Volume: calculated and measured

Eu2Mo4O15 (P-1)
- calculated, r²SCAN: 15.37 Å³/atom
- experiment: 15.30 Å³/atom (296 K, diffraction)

KMn2O(HPO4)(PO4) (P21/m)
- calculated, r2SCAN+U: 12.15 Å³/atom
- experiment: 12.00 Å³/atom (diffraction)

SrGe2B2O8 (Pnma)
- calculated, r²SCAN: 11.84 Å³/atom
- experiment: 11.79 Å³/atom (293 K, diffraction)

La4MnOS6 (P63mc)
- calculated, r²SCAN: 22.4 Å³/atom
- experiment: 22.12 Å³/atom (diffraction)

CePt (Cmcm)
- calculated, HSE: 24.58 Å³/atom
- calculated, PET-OMat (a learned potential that was trained on PBE), at its own relaxed structure and not DFT's: 23.6 Å³/atom
- calculated, r²SCAN: 24.11 Å³/atom
- calculated, revTPSS: 22.78 Å³/atom
- calculated, GGA-PBEsol: 22.44 Å³/atom
- calculated, LDA: 22 Å³/atom
- calculated, PET-OMat-S (machine-learned potential): 23.6 Å³/atom
- calculated, PBE0: 24.63 Å³/atom
- experiment: 23.78 Å³/atom (diffraction)

RbTbS2 (R-3m)
- calculated, r²SCAN: 27.6 Å³/atom
- calculated, r2SCAN+rVV10: 27.17 Å³/atom
- calculated, GGA-PBEsol: 26.64 Å³/atom
- calculated, MACE-MPA-0+D3(BJ) (machine-learned potential): 26.94 Å³/atom
- experiment: 27.48 Å³/atom (293 K, diffraction)

BaNd2PdO5 (P4/mbm)
- calculated, r²SCAN: 15.04 Å³/atom
- calculated, r2SCAN+rVV10: 14.87 Å³/atom
- experiment: 14.88 Å³/atom (diffraction)

CeAg2Ge2 (I4/mmm)
- calculated, GGA-PBEsol: 19.59 Å³/atom
- calculated, PET-OMat-S (machine-learned potential): 20.78 Å³/atom
- calculated, r²SCAN: 20.5 Å³/atom
- calculated, AM05: 19.52 Å³/atom
- experiment: 20.30 Å³/atom (diffraction)